- Ta5TiCN5 (space group P3m1): r2SCAN+SOC mean atomic volume 10.7 Å^3/atom
- CaCuGe (space group P6₃/mmc, hexagonal): GAM (remark: doubtful: it relaxed to a cell whose proportions differ from the given one's by over 8%) mean atomic volume 20.4 Å^3/atom [experiment: CaCuGe (Pna21): volume 19.46 Å³/atom (diffraction)]
- ZrCu₂Ga (space group Fm3̄m, cubic), uniaxially strained by -1.5% along [111]: optB88-vdW mean atomic volume 15.0 Å^3/atom
- ScRh₂PtB (space group P4/mmm, tetragonal): OFR2 mean atomic volume 13.9 Å^3/atom
- TiTa4Mo (space group C2/m), +1.5% uniaxial strain along [100]: PET-OMat-S (machine-learned potential) mean atomic volume 17.7 Å^3/atom
- α-Si₃N₄, under biaxial strain of +4.5% in the (112̄0) plane: GFN1-xTB (tight binding) mean atomic volume 12.1 Å^3/atom [experiment: unstrained Si3N4 (P31c): volume 10.49 Å³/atom (diffraction)]
- PdCu₂In (space group P4/mmm, tetragonal): vdW-DF3-opt1 mean atomic volume 14.4 Å^3/atom
- B₂CSe (space group I4̄2d, tetragonal): r2SCAN mean atomic volume 9.9 Å^3/atom
- TaAs (space group R3m, rhombohedral): HSE06 mean atomic volume 17.4 Å^3/atom
- In₂BaCl₂Br₂ (space group C2/m, monoclinic): r2SCAN+rVV10 mean atomic volume 35.9 Å^3/atom
- CaCN₂ (space group R3̄m, rhombohedral): AM05 mean atomic volume 14.6 Å^3/atom [experiment: volume 14.54 Å³/atom (diffraction)]
- Mg₄PtAgGe₂ (space group P6̄m2, hexagonal): BEEF-vdW mean atomic volume 19.5 Å^3/atom
- TaRu₂Al (space group I4̄m2, tetragonal): HSE06 mean atomic volume 14.5 Å^3/atom
- BeAg2I3Br (space group Cm): PET-OMAD-S (machine-learned potential) mean atomic volume 32.3 Å^3/atom
- Sr₂CN₂F₂ (space group P3̄m1, trigonal), uniaxially strained by +1% along [11̄00]: optB88-vdW mean atomic volume 16.9 Å^3/atom
- Ca₂CuB (space group R3m, rhombohedral): rSCAN mean atomic volume 23.2 Å^3/atom
- Mg2PN3 (space group Cmc21): SCAN+rVV10 mean atomic volume 10.6 Å^3/atom [experiment: volume 10.87 Å³/atom (diffraction)]
- Zn3S2Te (space group P3m1), -0.5% biaxial strain in the (0001) plane: Stillinger-Weber (force field) mean atomic volume 22.8 Å^3/atom
- Ag₂Ni₃Zn (space group P4/mmm, tetragonal): r2SCAN mean atomic volume 13.0 Å^3/atom
- HfSi5Mo2Ru4 (space group I4/mmm): PET-OMAD-S (machine-learned potential) mean atomic volume 13.4 Å^3/atom
- BaHBrCl (space group Pm, monoclinic), under biaxial strain of -0.5% in the (001) plane: WC mean atomic volume 25.4 Å^3/atom
- HgTa2O6 (space group Imm2): r2SCAN+rVV10 mean atomic volume 13.0 Å^3/atom
- BaSrNb2O6 (space group Fm-3m): r2SCAN+rVV10 mean atomic volume 13.4 Å^3/atom
- ordered Mg₀.₅Zn₀.₅O (space group P6̄m2, hexagonal), under biaxial strain of +2% in the (101̄0) plane: rigid-ion Morse (force field) mean atomic volume 11.2 Å^3/atom